1. TiZr₂S₃Se₃ in P3m1: rVV10 V/N 23 A^3/atom
2. ordered CuGaSe₁.₅Te₀.₅ in C2: HSE lowest optical-branch frequency at the BZ center (negative for an imaginary mode) 61.88 1/cm
3. RbTlIn₂Cl₄ in P2/m: LDA (remark: without LO-TO splitting) top zone-centre optical mode 161 1/cm
4. CaMg3Se4 in Cm, -1.2% uniaxial strain along [010]: r²SCAN longest Mg–neighbour distance in the first coordination sphere 2.659 Å, strain averaged over the two transverse directions 0.427 %
5. Ga2AlN3 in I-4m2: LDA theoretical bandgap energy 2.6 eV; vs measured: Ga2AlN3 (alloy, P63mc): band gap 4.09 eV (film, photoluminescence peak)
6. SrZnP in C2/m: GGA-PBEsol ΔE_f -0.8 eV/atom
7. Sr4SeTe3 in Cmmm: GGA-PBEsol hole effective mass (harmonic mean over directions) 0.363 m_0, Hill shear modulus 23.28 GPa, VRH Young's modulus 57.90 GPa, isotropic Poisson ratio (VRH) 0.243, longitudinal sound speed in the polycrystalline material 3.752 km s⁻¹
8. GeC₂N₄ in Pn3̄m: GGA-PBEsol (remark: without LO-TO splitting) top zone-centre optical mode 2417 1/cm
9. CaCo₂Si₂ in I4/mmm, uniaxial [110] strain of +1%: HSE density of states within about 0.2 eV of the Fermi energy 0.221 states/eV per atom, E(ε) − E(0) 1.198 meV/atom, uniaxial tensile stress (negative in compression) 2.574 GPa
10. WReS₃Te in P3m1: GGA-PBEsol density of states within about 0.2 eV of the Fermi energy 0.393 states/eV per atom
11. ZnAlSbTe in R3m: GGA-PBEsol (remark: without LO-TO splitting) top zone-centre optical mode 318 1/cm
12. YNi3Cu2 in P6/mmm, -0.75% biaxial strain in the (0001) plane: r2SCAN+rVV10 V/N 13 A^3/atom
13. HfMo₃Ga₂C₂ in P3m1: SevenNet-l3i5 (machine-learned potential) bulk modulus B 164 GPa
14. TiGaSi in Cmcm, ε_biax = +1.2% in the (001) plane: HISS density of states within about 0.2 eV of the Fermi energy 0.305 states/eV per atom, E(ε) − E(0) 3.451 meV/atom, average in-plane stress (tensile positive) 3.212 GPa
15. InAl3N4 in P3m1, +1.6% biaxial strain in the (0001) plane: r²SCAN V/N 12 A^3/atom
16. Ti₃MnFe₂ in P4/mmm: GGA-PBEsol net magnetization 0.1 μB/atom
17. cerium oxytelluride in P3̄m1: SOGGA net magnetization 0.4 μB/atom
18. K2PbI4 in C2/m: r²SCAN max. Γ phonon freq. (computed cell) 116.1 1/cm
19. ordered BeSiP₁.₅Sb₀.₅ in C2: GGA-PBEsol hole effective mass (harmonic mean over directions) 0.258 m_0, max. Γ phonon freq. (computed cell) 592.0 1/cm, Hill shear modulus 61.22 GPa, VRH Young's modulus 148.7 GPa, isotropic Poisson ratio (VRH) 0.214, longitudinal sound speed in the polycrystalline material 7.134 km s⁻¹
20. Os2O5 in C2/m: MACE-MPA-0 (machine-learned potential) V/N 12 A^3/atom
21. Li₃UO₄ in I4/mmm, uniaxial [100] strain of +2%: GGA-PBEsol lowest optical-branch frequency at the BZ center (negative for an imaginary mode) 141.7 1/cm
22. BaTaN₂ in R3̄m: BEEF-vdW ΔE_f -0.8 eV/atom
23. Ti2AlC in R-3m, -1.5% biaxial strain in the (11-20) plane: HISS theoretical bandgap energy 0.0 eV; vs measured: unstrained Ti2AlC (MAX phase, P63/mmc): band gap 0 eV (a metal, no gap)
24. MoPt in Pmma: LDA density of states within about 0.2 eV of the Fermi energy 0.704 states/eV per atom, average v_F 3.840 10⁵ m/s
25. ordered Ba₀.₅Sr₀.₅ScTe₃ in Cm: GGA-PBEsol Ba–neighbour distance averaged over the 7 closest atoms 3.547 Å, Sr–neighbour distance averaged over the 7 closest atoms 3.479 Å
26. CoIrPt₄ in C2/m: WC net magnetization 0.5 μB/atom
27. Ge₂Si in Imma: r²SCAN a-axis length 3.950 Å, unit-cell edge length b 11.86 Å, unit cell dimension c 5.589 Å, crystal density 4.399 g/cm^3, average nearest-neighbor distance 2.393 Å
28. IrAsTe in Pca2₁: GGA-PBEsol lowest optical-branch frequency at the BZ center (negative for an imaginary mode) 102.0 1/cm
29. TiAgB in Cmcm, under biaxial strain of +2.4% in the (100) plane, other dimensions fixed: MACE-MPA-0 (machine-learned potential) lowest optical-branch frequency at the BZ center (negative for an imaginary mode) 94.62 1/cm
30. Rh₈CuAu in P4/m: LDA (remark: doubtful: it includes the strain energy of another functional's geometry) ΔE_f 0.1 eV/atom
31. Zn6Se5S in P31m: r²SCAN ΔE_f -0.9 eV/atom
32. Ag₂POF₅ in Imm2: r2SCAN+D3(BJ) (remark: doubtful) hole effective mass (harmonic mean over directions) 9.333 m_0